Within r2SCAN+D3(BJ), trigonal Pt$_2$SnS$_4$Se$_2$ (P3m1, no. 156) (+1.5% (0001) biaxial strain) is found to have a theoretical energy gap of 0.55 eV.
triclinic C$_{40}$H$_{60}$N$_2$O$_6$ (P$\bar{1}$, no. 2) (P = 2 GPa) was studied in optB86b-vdW, where its theoretical energy gap equals 1.18 eV. As measured, C40H60N2O6 (P-1) has an optical gap of 1.91 eV (film, optical absorption).
Ca4Zr4O11 (Amm2) (on the lattice of Sr4Zr4O11) was studied in HSE06, where its theoretical energy gap equals 1.07 eV.
Within r2SCAN, monoclinic Mo$_2$Sr$_2$CP$_2$ (C2/m, no. 12) is found to have a theoretical energy gap of 0.00 eV.
Within LDA, rhombohedral Cd$_6$Ni (R$\bar{3}$m, no. 166) is found to have a theoretical energy gap of 0.00 eV.
monoclinic C$_4$H$_9$N$_7$ (P2$_1$/m, no. 11) (P = 2 GPa) was studied in r2SCAN+D3(BJ), where its theoretical energy gap equals 5.23 eV.
Within HSE12, RhSn2 (Cmce) (+2% biaxial strain in the (010) plane) is found to have a theoretical energy gap of 0.00 eV. As measured, unstrained RhSn2 (C16, I4/mcm) has a band gap of 0 eV (a metal, no gap).
triclinic CdClI (P$\bar{1}$, no. 2) (Cm ordering, 58% unlike pairs) was studied in DD-r2SCANH, where its theoretical energy gap equals 4.30 eV.